Simulation summary

Within PET-OMat-S (machine-learned potential), CaRh2 (Fd-3m) (at 10 GPa) (remark: without LO-TO splitting) is found to have a highest Γ-point phonon frequency of 297 cm^-1.

Within MACE-MPA-0 (machine-learned potential), ScInN2 (C2/m) (remark: without LO-TO splitting) is found to have a highest Γ-point phonon frequency of 555 cm^-1.

Within GGA-PBEsol, rutile TiO2 (P42/mnm) (+3.6% biaxial strain in the (001) plane) (remark: without LO-TO splitting) is found to have a highest Γ-point phonon frequency of 732 cm^-1. Measurements on unstrained TiO2 (P42/mnm) find a highest zone-centre phonon of 828 cm⁻¹ (300 K, polarised Raman).

Mn2FeCo (Pmmm) was studied in SevenNet-l3i5 (machine-learned potential) (remark: doubtful: it relaxed to a cell whose proportions differ from the given one's by over 8%; without LO-TO splitting), where its highest Γ-point phonon frequency equals 320 cm^-1.

LiBiO3 (R-3) was studied in SevenNet-0 (machine-learned potential) (remark: without LO-TO splitting), where its highest Γ-point phonon frequency equals 524 cm^-1.

Within GFN1-xTB (tight binding), β-Si3N4 (remark: without LO-TO splitting) is found to have a highest Γ-point phonon frequency of 849 cm^-1. As measured, Si3N4 (P63/m) has a highest zone-centre phonon of 1047 cm⁻¹ (Raman).

Ga3YN4 (P3m1) was studied in GGA-PBEsol (remark: without LO-TO splitting), where its highest Γ-point phonon frequency equals 719 cm^-1.

GaAlAsSb (R3m) was studied in SevenNet-l3i5+D3(BJ) (machine-learned potential) (remark: without LO-TO splitting), where its highest Γ-point phonon frequency equals 312 cm^-1.

A two-dimensional crystal of SnS (uniaxial strain ε_xx = +1.6%, x ∥ shortest lattice vector) was studied in GGA-PBEsol (remark: without LO-TO splitting), where its highest Γ-point phonon frequency equals 299 cm^-1.

WMoSiN (Pmm2) was studied in PET-MAD-S 1.6 (machine-learned potential) (remark: without LO-TO splitting), where its highest Γ-point phonon frequency equals 556 cm^-1.

HgTe (F-43m) (+2.4% uniaxial strain along [001], other dimensions held) was studied in Stillinger-Weber (force field) (remark: without LO-TO splitting), where its highest Γ-point phonon frequency equals 167 cm^-1. As measured, HgTe (zinc blende, F-43m) has a highest zone-centre phonon of 116 cm⁻¹ (film, 1.5 K, resonant Raman scattering).

Within optB88-vdW, rock-salt ZrN (Fm-3m) (+1.5% uniaxial strain along [001]) (remark: without LO-TO splitting) is found to have a highest Γ-point phonon frequency of 482 cm^-1.

Within PET-OMat-S (machine-learned potential), Pd3Cd7 (Im-3m) (remark: without LO-TO splitting) is found to have a highest Γ-point phonon frequency of 181 cm^-1.

Within GGA-PBEsol, BaPbZr2O6 (P4/mmm) (remark: without LO-TO splitting) is found to have a highest Γ-point phonon frequency of 738 cm^-1.

A sheet of GeSb2SeTe3 (+4% biaxial strain in its plane) was studied in PET-OMAD-S (machine-learned potential) (remark: without LO-TO splitting), where its highest Γ-point phonon frequency equals 165 cm^-1.

Cs5AgTe3 (P-62m) was studied in GGA-PBEsol (remark: without LO-TO splitting), where its highest Γ-point phonon frequency equals 132 cm^-1.